Calculated properties

Q: What does GW (G0W0 from r²SCAN) give for HfSi<sub>3</sub>C<sub>4</sub> (P-43m) (Imm2 order with 50% unlike pairs)?
A: The 50th-percentile optical transition energy is 6.258 eV.

Q: What does GGA-PBEsol give for Pb2Mg4SSe5 (P3m1)?
A: The electron effective mass is 0.76 m₀.

Q: What does HSE give for Sc<sub>5</sub>Ge<sub>3</sub> (P6<sub>3</sub>/mcm) (+0.8% uniaxial strain along [1-100])?
A: The volume per atom is 20.2 A^3/atom.

Q: What does rev-vdW-DF2 give for PbSe (I4/mmm)?
A: The volume per atom is 29.4 A^3/atom.
When PbSe (Fm-3m) is measured, the volume is 28.71 Å³/atom (diffraction).